Q: What does r2SCAN meta-GGA give for chromium(III) arsenate (space group Cmcm, #63) (remark: not the ground state)?
A: The volume is 11.1 A^3/atom.

Task: estimate the DFT-LDA result for Ge₂PtS₄Se₂ (space group P3̄m1, #164).
Answer: volume 18.8 A^3/atom

Task: estimate the DFT (PBEsol) result for divanadium pentasulfide (space group P2/m, #10) (at p = 3 GPa).
Answer: volume 19.9 A^3/atom

Q: What does r2SCAN meta-GGA give for BaCaZr2O6 (space group Amm2)?
A: The volume is 14.5 A^3/atom.

Task: estimate the PET-MAD-S 1.6+D3(BJ) (machine-learned potential) result for S (space group P3121).
Answer: volume 25.0 A^3/atom
Experimentally, S (Fddd) has a volume of 25.76 Å³/atom (298 K, diffraction).

Task: estimate the CHGNet 0.3.0 (machine-learned potential) result for rock-salt zirconium monocarbide.
Answer: volume 13.1 A^3/atom
Experiment gives it a volume of 12.98 Å³/atom (298 K, diffraction).

Q: What does DFT (PBE) give for Ba₂O₆TiZr (space group Fm3̄m, #225)?
A: The volume is 14.1 A^3/atom.

Q: What does DFT (PBEsol) give for Mn2Pt3Ni3 (space group P4mm) (+2% uniaxial strain along [100])?
A: The volume is 12.8 A^3/atom.

Task: estimate the PBE+D3(BJ) result for ClKO₄ (space group F4̄3m, #216) (at p = 4.5 GPa).
Answer: volume 15.2 A^3/atom
In experiments on ClKO4 (F-43m) at ambient pressure, the volume is 17.37 Å³/atom (diffraction).

Q: What does PBE+D3(BJ) give for silver thiogallate (space group P6̄m2, #187)?
A: The volume is 22.9 A^3/atom.
When AgGaS2 (I-42d) is measured, the volume is 21.30 Å³/atom (diffraction).

Q: What does DFT (PBEsol) give for platinum monogermanide (space group P6₃/mmc, #194)?
A: The volume is 16.9 A^3/atom.
Experiment gives PtGe (Pnma) a volume of 16.08 Å³/atom (diffraction).

Task: estimate the PET-OMat-S (machine-learned potential) result for CoFe₄Pt₃ (space group I4/mmm, #139).
Answer: volume 13.4 A^3/atom

Q: What does DFT (PBE) give for Si₇Sn₅ (space group P3m1, #156) (+0.8% biaxial strain parallel to (101̄0))?
A: The volume is 26.7 A^3/atom.

Task: estimate the DFT (PBEsol) result for BC₂Nb (space group P6₃mc, #186).
Answer: volume 10.0 A^3/atom

Q: What does DFT (PBE) give for rock-salt hafnium monocarbide?
A: The volume is 12.6 A^3/atom.

Task: estimate the DFT (PBE) result for MgBa2TeO6 (space group Fm-3m).
Answer: volume 13.8 A^3/atom

Q: What does PET-OMat-S (machine-learned potential) give for ordered Ta₀.₂Nb₀.₈N (space group P6̄m2, #187)?
A: The volume is 11.1 A^3/atom.

Q: What does r2SCAN meta-GGA give for zinc-blende ZnS?
A: The volume is 19.6 A^3/atom.
As measured, ZnS (F-43m) has a volume of 19.09 Å³/atom (diffraction).

Q: What does r2SCAN meta-GGA give for W3MoGeSi7 (space group Amm2) (+1.5% biaxial strain in the (010) plane)?
A: The volume is 13.9 A^3/atom.

Task: estimate the BLYP result for ordered Cd₀.₇₅Hg₀.₂₅Te (space group P4̄3m, #215) (-1% biaxial strain parallel to (001)).
Answer: volume 38.8 A^3/atom

Task: estimate the BLYP result for HfN₅Nb₂Zr₂ (space group I4mm, #107) (at p = 20 GPa).
Answer: volume 11.2 A^3/atom

Task: estimate the DFT (PBEsol) result for B2 LiMg.
Answer: volume 19.8 A^3/atom

Task: estimate the MACE-MPA-0 (machine-learned potential) result for double perovskite barium nickel tungstate.
Answer: volume 13.8 A^3/atom
As measured, it has a volume of 13.11 Å³/atom (diffraction).

Q: What does DFT (PBEsol) give for SnGe2Se3 (space group P3m1)?
A: The volume is 23.2 A^3/atom.